Calculated properties

| compound | symmetry | case | experimental value | method | remark | result |
|---|---|---|---|---|---|---|
| HfZrSe$_{3}$Te | Pm | atomically thin sheet, thickness of 2 layers | - | PBE+D3(BJ) | doubtful | DOS near E$_{F}$ (about ±0.2 eV) 0.124 states/eV per atom |
| FeCoPd | I4mm | (100) slab, 4.3 Å thick | - | DFT-PBEsol | - | DOS near E$_{F}$ (about ±0.2 eV) 0.989 states/eV per atom; degree of spin polarisation around E$_{F}$ -66.39 %; largest on-site spin moment 2.995 μ_B |
| AgRu | P-6m2 | (11-20) slab, 8.1 Å thick | - | DFT (LDA) | - | DOS near E$_{F}$ (about ±0.2 eV) 1.026 states/eV per atom |
| PtTe | R-3m | - | - | DFT-PBE | - | DOS near E$_{F}$ (about ±0.2 eV) 0.470 states/eV per atom; average Fermi velocity 7.935 10⁵ m/s |
| CoNiSi$_{2}$ | Pmc2$_{1}$ | (010) slab, 11.6 Å thick | - | DFT-r2SCAN | - | DOS near E$_{F}$ (about ±0.2 eV) 0.457 states/eV per atom |
| B2 CoAl | - | - | - | DFT (LDA) | - | DOS near E$_{F}$ (about ±0.2 eV) 0.394 states/eV per atom; average Fermi velocity 3.387 10⁵ m/s |
| TiMoN$_{2}$ | P-6m2 | (11-20) slab, 8.6 Å thick | - | DFT-PBE | - | DOS near E$_{F}$ (about ±0.2 eV) 0.540 states/eV per atom |
| Nb$_{3}$TiO$_{8}$ | Cmmm | (010) slab, 10.4 Å thick | - | PW91 | - | DOS near E$_{F}$ (about ±0.2 eV) 0.582 states/eV per atom |
| Pd$_{2}$Ni$_{5}$ | C2/m | (100) slab, 12.5 Å thick | - | DFT (LDA) | - | DOS near E$_{F}$ (about ±0.2 eV) 1.776 states/eV per atom; degree of spin polarisation around E$_{F}$ -72.24 %; largest on-site spin moment 0.743 μ_B |
| Co | Fm-3m | - | Co (cubic close-packed (fcc), nanocrystalline, Fm-3m): ordered moment = 1.8 μB (film, 21.6 nm, for Co, 300 K, SQUID magnetometry) | DFT-PBE | - | DOS near E$_{F}$ (about ±0.2 eV) 1.121 states/eV per atom; average Fermi velocity 3.841 10⁵ m/s; degree of spin polarisation around E$_{F}$ -73.42 %; largest on-site spin moment 1.692 μ_B |
| YCl | R-3m | atomically thin sheet, 1L nanosheet | - | PBE+D3(BJ) | - | DOS near E$_{F}$ (about ±0.2 eV) 1.584 states/eV per atom |
| Mg$_{2}$PtSi | P6$_{3}$/mmc | (10-10) slab, 11.1 Å thick | - | DFT (LDA) | - | DOS near E$_{F}$ (about ±0.2 eV) 0.334 states/eV per atom |
| CsCl-type NiAl | - | (110) slab, 4.0 Å thick | - | AM05 | - | DOS near E$_{F}$ (about ±0.2 eV) 0.747 states/eV per atom |
| MoReS$_{4}$ | Pmma | atomically thin sheet, thickness of 2 layers | - | DFT (LDA) | - | DOS near E$_{F}$ (about ±0.2 eV) 0.454 states/eV per atom |
| VS$_{2}$ | P6$_{3}$/mmc | - | - | PBE+D3(BJ) | - | DOS near E$_{F}$ (about ±0.2 eV) 0.490 states/eV per atom; degree of spin polarisation around E$_{F}$ -31.41 %; largest on-site spin moment 0.708 μ_B |
| HfTiN | Cmmm | (100) slab, 13.9 Å thick | - | DFT-PBEsol | - | DOS near E$_{F}$ (about ±0.2 eV) 0.604 states/eV per atom |
| Hf$_{2}$Zr$_{3}$N$_{5}$ | C2/m | (100) slab, 9.3 Å thick | - | r²SCAN+SOC | - | DOS near E$_{F}$ (about ±0.2 eV) 0.265 states/eV per atom |
| hexagonal Ti$_{3}$Sn | - | (0001) slab, 7.0 Å thick | - | PW91 | - | DOS near E$_{F}$ (about ±0.2 eV) 1.994 states/eV per atom |
| Mo2Co | I4/mcm | (101) surface, 7.4 Å film | - | DFT-PBEsol | - | DOS near E$_{F}$ (about ±0.2 eV) 1.244 states/eV per atom |
| V2CO | R-3m | (11-20) surface, 8.7 Å film | - | DFT (LDA) | - | DOS near E$_{F}$ (about ±0.2 eV) 0.658 states/eV per atom |
| PtIn2 | - | (111) film, about 15 Å thick | - | DFT (LDA) | - | DOS near E$_{F}$ (about ±0.2 eV) 0.404 states/eV per atom |
| PdNi$_{2}$ | Immm | (010) slab, 5.3 Å thick | - | DFT-PBEsol | - | DOS near E$_{F}$ (about ±0.2 eV) 1.612 states/eV per atom; degree of spin polarisation around E$_{F}$ -73.25 %; largest on-site spin moment 0.798 μ_B |
| TiWC | P3m1 | (11-20) slab, 6.0 Å thick | - | DFT-PBE | - | DOS near E$_{F}$ (about ±0.2 eV) 0.913 states/eV per atom |
| SnGe$_{3}$ | R3m | - | - | RPBE+D3 | - | DOS near E$_{F}$ (about ±0.2 eV) 0.053 states/eV per atom |
| LiNiCdIn | F-43m | (110) slab, 9.0 Å thick | - | DFT-PBE | - | DOS near E$_{F}$ (about ±0.2 eV) 0.436 states/eV per atom |
| CsCl-type LiAg | Pm-3m | (110) surface, 11.2 Å film | - | revPBE | - | DOS near E$_{F}$ (about ±0.2 eV) 0.308 states/eV per atom |
| Ba-122 (BaFe$_{2}$As$_{2}$) | - | - | - | DFT-PBE | - | DOS near E$_{F}$ (about ±0.2 eV) 0.624 states/eV per atom |
| PdNiGe$_{2}$ | Pmn2$_{1}$ | - | - | DFT (LDA) | - | DOS near E$_{F}$ (about ±0.2 eV) 0.326 states/eV per atom |
| NbCd$_{3}$ | Pm-3m | (111) slab, 12.2 Å thick | - | DFT-PBE | - | DOS near E$_{F}$ (about ±0.2 eV) 1.044 states/eV per atom |
| hcp Cu | - | (10-10) slab, 10.9 Å thick | - | WC | - | DOS near E$_{F}$ (about ±0.2 eV) 0.362 states/eV per atom |
| K2Ba3Sr3 | R3m | (11-20) surface, 7.1 Å film | - | DFT-PBE | - | DOS near E$_{F}$ (about ±0.2 eV) 1.531 states/eV per atom |
| PbGe | F-43m | - | - | DFT-r2SCAN | - | DOS near E$_{F}$ (about ±0.2 eV) 0.163 states/eV per atom; average Fermi velocity 7.765 10⁵ m/s |